tetragonal Pb2Sn2TeSSe2 in P4/mmm, (100) in-plane biaxial strain of +1.5% by LDA → volume 27.6 Å³ per atom
cubic spinel CuCr2O4, (111) in-plane biaxial strain of +1.5% by PBE → volume 10.6 Å³ per atom [measured: unstrained CuCr2O4 (I41/amd): volume 10.13 Å³/atom (295 K, diffraction)]
tetragonal In3GaSe4 in I422, (110) in-plane biaxial strain of -2.4% by PET-MAD-S 1.6 (machine-learned potential) → volume 26.4 Å³ per atom
trigonal NbReS3Te in P3m1 by LDA → volume 18.3 Å³ per atom
orthorhombic GaAlPSb in Pmm2, (010) in-plane biaxial strain of -2% by r2SCAN → volume 23.8 Å³ per atom
rhombohedral InGaAs2 in R-3m, (0001) in-plane biaxial strain of +1.6% by PBE → volume 21.9 Å³ per atom
fct FePt by PBEsol → volume 13.4 Å³ per atom [measured: volume 13.70 Å³/atom (diffraction)]
rhombohedral Ga2Al2AsSb3 in R3m, (0001) in-plane biaxial strain of -1% by PBEsol → volume 27.1 Å³ per atom
monoclinic Na4ZrCO6 in C2, (010) in-plane biaxial strain of +1.5% by LDA → volume 13.5 Å³ per atom
VSn3S6Se2 in P2/m by PBE+D3(BJ) → volume 22.0 Å³ per atom
monoclinic ZrWMo2Se2Te6 in Pm, under an applied pressure of 4 GPa by rev-vdW-DF2 → volume 23.2 Å³ per atom
B2 AuZn in Pm-3m by PET-MAD-S 1.6 (machine-learned potential) → volume 15.6 Å³ per atom [measured: volume 15.58 Å³/atom (diffraction)]
InNa3Se2 in Pmmm by MACE-MPA-0 (machine-learned potential) → volume 33.3 Å³ per atom
rhombohedral PbSiAs2 in R3m by PBE → volume 29.1 Å³ per atom
monoclinic Cu2InAlO4 in P2/m by SevenNet-l3i5+D3(BJ) (machine-learned potential) → volume 11.9 Å³ per atom
hexagonal VSn2 in P6422, uniaxially strained by +1.2% along [0001] by PBEsol → volume 19.2 Å³ per atom [measured: unstrained VSn2 (Fddd): volume 20.24 Å³/atom (diffraction)]
orthorhombic AuAg9In2 in Cmmm, uniaxially strained by +0.8% along [100] by PBEsol → volume 17.4 Å³ per atom
CoAl in R-3m by RPBE → volume 12.7 Å³ per atom
monoclinic GeSi7 in Cm, under an applied pressure of 1.5 GPa by Tersoff (force field) → volume 20.0 Å³ per atom
orthorhombic Pb2ZrTiO6 in Pmm2, (100) in-plane biaxial strain of -1.5% by PBE → volume 13.7 Å³ per atom
α-Sn in Fd-3m by PBEsol → volume 35.0 Å³ per atom [measured: volume 34.19 Å³/atom (diffraction)]
cubic KF in Fm-3m by SevenNet-0 (machine-learned potential) → volume 19.9 Å³ per atom [measured: volume 19.11 Å³/atom (diffraction)]
orthorhombic ScTi3C4 in Cmmm, (010) in-plane biaxial strain of +3% by GFN1-xTB (tight binding) → volume 10.4 Å³ per atom
h-BN, (0001) in-plane biaxial strain of +0.75% by LDA → volume 8.9 Å³ per atom [measured: unstrained BN (P63/mmc): volume 9.04 Å³/atom (diffraction)]
orthorhombic CaFeOS in Cmc21, under an applied pressure of 4 GPa by revTPSS → volume 16.1 Å³ per atom [measured: CaFeOS (P63mc) at ambient pressure: volume 17.29 Å³/atom (293 K, diffraction)]
PbGe3S4 in Cm by PBEsol → volume 21.1 Å³ per atom
orthorhombic Au3Cu3In2 in Amm2 by PBE → volume 17.1 Å³ per atom
orthorhombic LaNiHgSi in Cmmm, (001) in-plane biaxial strain of +1% by PET-OMat-S (machine-learned potential) → volume 21.0 Å³ per atom
Sn2GeSi3N8 in Pm, -2% biaxial strain in the (001) plane by PBEsol → volume 12.3 Å³ per atom
tetragonal MgSnN2 in I-42d by vdW-DF-cx → volume 14.4 Å³ per atom
CoPt3Ge4 in Pm, +2.25% biaxial strain in the (001) plane by SevenNet-l3i5 (machine-learned potential) → volume 16.1 Å³ per atom
bcc Mo by PBE → volume 15.8 Å³ per atom [measured: volume 15.58 Å³/atom (diffraction)]